FeP2O7 in P21/c, no. 14 by r2SCAN+U -> cell volume per atom 13.9 Å^3/atom
BaSeS2 in C2/c, no. 15 by r2SCAN+rVV10 -> cell volume per atom 27.7 Å^3/atom
RaGa2Po4 in I422, no. 97 by r2SCAN+rVV10 -> cell volume per atom 38.6 Å^3/atom
SrCoTaO5 in C2/c by r2SCAN+U -> cell volume per atom 13.6 Å^3/atom
Mg6PdPt5 in Cmmm, no. 65 by r2SCAN meta-GGA -> cell volume per atom 15.5 Å^3/atom
La3Ni4Zn2 in C2/m, no. 12 by r2SCAN meta-GGA -> cell volume per atom 19.3 Å^3/atom
Ba2EuTe3 in P-3m1, no. 164 by r2SCAN+rVV10 -> cell volume per atom 40.2 Å^3/atom
Ba2PrWO6 in C2/m by r2SCAN+U -> cell volume per atom 15.9 Å^3/atom
Ba6RhP in R-3 by r2SCAN meta-GGA -> cell volume per atom 50.3 Å^3/atom
TlHgInCl2 in P21/m, no. 11 by r2SCAN+rVV10 -> cell volume per atom 29.6 Å^3/atom
Ba2ThMoO6 in I4/m, no. 87 by r2SCAN+U -> cell volume per atom 15.9 Å^3/atom
Ba2MgTe3O12 in R-3m by r2SCAN meta-GGA -> cell volume per atom 14.6 Å^3/atom
SrLaPt2Ge4 in Amm2, no. 38 by r2SCAN meta-GGA -> cell volume per atom 21.4 Å^3/atom
C2H10Br2N4OS2 in P2/c, no. 13 by r2SCAN+rVV10 -> cell volume per atom 12.2 Å^3/atom [experiment: volume = 12.67 Å³/atom (130 K, diffraction)]
Ca3Cu7Ag2 in R-3m, no. 166 by r2SCAN meta-GGA -> cell volume per atom 16.9 Å^3/atom
Ba2CdS2F2 in P-4m2, no. 115 by r2SCAN meta-GGA -> cell volume per atom 23.3 Å^3/atom